{"compound": "WSSe", "space_group": "R3m", "system": "sheet, 3 layers", "method": "PBE+D3(BJ)", "energy of cleavage [J/m^2]": 0.65}
{"compound": "2H-WTe2", "experiment": "WTe2 (Pmn21): formation enthalpy = -38 kJ/mol (single crystal, 298.15 K, fluorine combustion calorimetry)", "method": "r2SCAN", "remark": "doubtful: it includes the strain energy of another functional's geometry", "E_form [eV atom⁻¹]": -0.10}
{"compound": "Rb2CaH4", "space_group": "I4/mmm", "experiment": "volume = 21.43 Å³/atom (diffraction)", "method": "PBEsol", "volume per atom [A^3/atom]": 20.5}
{"compound": "Si5C2Ge2Sn", "space_group": "R3m", "system": "B substituting for C (site 1 of 2), 16.7% B", "method": "r2SCAN", "DOS near E_F (about ±0.4 eV) [states/eV per atom]": 0.141}
{"compound": "HfZr2N3", "space_group": "P-3m1", "method": "PBE", "theoretical band gap E_g [eV]": 0.00}
{"compound": "LaTiAl4", "space_group": "P6/mmm", "system": "(11-20) slab, 8.9 Å thick film", "method": "PBEsol", "average nearest-neighbor distance [Å]": 2.731, "film thickness t from the outermost nuclear positions [Å]": 6.806, "shortest interatomic distance d_min [Å]": 2.550}
{"compound": "NbFeSb half-Heusler", "system": "(110) slab, 16.8 Å thick film", "method": "r2SCAN+rVV10", "remark": "doubtful", "E_surf [J/m^2]": 2.39}
{"compound": "ordered Ta0.25Nb0.75Ru", "space_group": "Cmmm", "system": "(010) slab, 17.8 Å thick film", "method": "r2SCAN", "workfunction [eV]": 4.43}
{"compound": "HfZr5N6", "space_group": "C2/m", "system": "C_N (next to 6 Zr), 16.7% C-doped", "method": "LDA", "DOS near E_F (about ±0.4 eV) [states/eV per atom]": 0.302}
{"compound": "Sb2Te3", "space_group": "R-3m", "system": "neutral Vac_Te (6-fold site), supercell of 35 atoms, under antimony-rich conditions", "method": "r2SCAN+D3(BJ)", "remark": "doubtful: it includes the strain energy of another functional's geometry", "defect formation enthalpy ΔH_f [eV]": 1.55}
{"compound": "ZrTaC2", "space_group": "R-3m", "system": "neutral Vac_Ta, calculated in a cell of 28 atoms", "method": "r2SCAN", "mean radial shift ⟨Δr⟩ of the defect's first neighbours (negative if inward) [Å]": 0.122, "max. displacement of host atoms [Å]": 0.131}
{"compound": "ordered Si0.5Ge2.5N4", "space_group": "R-3m", "method": "PBE", "crystal density [g/cm^3]": 6.008, "average nearest-neighbor distance [Å]": 1.926, "cell parameter a [Å]": 5.819, "c [Å]": 14.23, "mean interatomic distance between silicon and its 4 nearest neighbouring atoms [Å]": 1.934, "mean interatomic distance between germanium and its 4 nearest neighbouring atoms [Å]": 1.963}
{"compound": "In4AlGaP4As2", "space_group": "Cm", "method": "revPBE", "ΔH_mix relative to In2GaP2As (Cm) and In2AlP2As (Cm) [meV per atom]": -2.711}
{"compound": "Co3NiFe4", "space_group": "Im-3m", "system": "neutral Fe_Ni, 32-atom simulation cell, with respect to the elemental phases", "method": "PBE", "defect formation enthalpy ΔH_f [eV]": -0.35}
{"compound": "ordered In0.4Ga0.4Al0.2Sb", "space_group": "R3m", "system": "(11-20) slab, 9.0 Å thick film", "method": "PBE", "E_vac − E_CBM [eV]": 3.90}
{"compound": "SrCu2O2", "space_group": "I41/amd", "method": "rigid-ion Morse (force field)", "remark": "doubtful: it relaxed to a cell whose proportions differ from the given one's by over 8%", "volume per atom [A^3/atom]": 13.7}
{"compound": "AuCu3-type YIn3", "space_group": "Pm-3m", "method": "r2SCAN", "remark": "doubtful", "DOS near E_F (about ±0.4 eV) [states/eV per atom]": 0.363}
{"compound": "NaAlSSe", "space_group": "R3m", "system": "(11-20) slab, 16.2 Å thick film", "method": "r2SCAN", "E_vac − E_CBM [eV]": 2.68}
{"compound": "WTiMoS6", "space_group": "Cm", "system": "sheet, 2 layers", "method": "PBE+D3(BJ)", "remark": "doubtful", "E_vac − E_CBM [eV]": 5.77}
{"compound": "ZrTaCN", "space_group": "R3m", "system": "(11-20) slab, 6.4 Å thick film", "method": "MS2", "DOS near E_F (about ±0.2 eV) [states/eV per atom]": 0.425}
{"compound": "GeSi2O6", "space_group": "C2", "system": "neutral Si_Ge, calculated in a cell of 36 atoms", "method": "HSE06@PBE", "theoretical maximum gap around the Fermi energy [eV]": 6.643, "theoretical occupied-unoccupied gap [eV]": 6.643}
{"compound": "CoNiSi4", "space_group": "R-3m", "system": "Ir_Ni, site fraction 1/4", "method": "LDA", "DOS near E_F (about ±0.4 eV) [states/eV per atom]": 0.233}
{"compound": "rock-salt ScN", "space_group": "Fm-3m", "experiment": "formation enthalpy = -285 kJ/mol (298 K)", "method": "PBEsol", "E_form [eV atom⁻¹]": -2.09}
{"compound": "HfSnO4", "space_group": "P21/m", "system": "(010) slab, 6.9 Å thick film", "method": "PBEsol", "VBM depth below vacuum [eV]": 6.83}